DFT results

PBE+rVV10L run on body-centered cubic Au(1 1 0), 11.5 Å thick film (remark: doubtful: it includes the strain energy of another functional's geometry) finished: surface energy per unit area = 1.07 J/m²; vs experiment: Au (Fm-3m): mean surface energy 1.41 J/m² (near melting point)
revTPSS run on GeSiN2O (Cm), neutral vacancy on the nitrogen sublattice (V_N) (next to 1 Ge and 2 Si), 30-atom cell, μ_i = μ_i(pure element) (remark: doubtful: it includes the strain energy of another functional's geometry) finished: formation energy E_f = 4.25 eV
r2SCAN+D3(BJ) run on Ca2N(11-20) (R-3m), 8.9 Å thick film finished: density of states within about 0.2 eV of the Fermi energy = 0.309 states/eV per atom
PBE+D3(BJ) run on In5GaSe4S2 (Cm), 2D slab, 2 layers thick (remark: doubtful) finished: ionization potential (IP) = 5.79 eV
WC run on In5GaAs5P (Pm) (remark: doubtful: it includes the strain energy of another functional's geometry) finished: ΔE_mix vs. Pm In5GaP6 and Pm In5GaAs6 = 0.967 meV atom⁻¹
DFT-PBE run on HfTiSi4 (F222), (110) surface, 6.3 Å film (remark: doubtful: it includes the strain energy of another functional's geometry) finished: surface energy per unit area = 2.15 J/m²
SevenNet-0+D3(BJ) (machine-learned potential) run on BN, oxygen-on-nitrogen substitution (O_N) in a sheet, 1/16 substitution finished: ΔE_sub = -1.79 eV
DFT-r2SCAN run on InGa3O6 (R3) finished: calculated energy band gap = 2.91 eV; vs experiment: In0.5Ga1.5O3 (alloy, monoclinic beta-Ga2O3 type (dominant), C2/m): band gap 4.55 eV (film)
PW91 run on InGaBi2(0 0 1) (P42/nmc), 14.8 Å thick film finished: E_vac − E_F = 4.22 eV
HSE06@PBE run on GeSiO4 (Cmmm), (010) surface, 9.2 Å film finished: calculated minimum direct band gap = 3.953 eV
DFT-PBEsol run on GeSnC2 (R3m), (11-20) surface, 5.1 Å film (remark: doubtful: it includes the strain energy of another functional's geometry) finished: surface energy per unit area = 1.03 J/m²
PET-MAD-S 1.6 (machine-learned potential) run on KNaNiF6 (F-43m) finished: θ_D^el = 273.4 K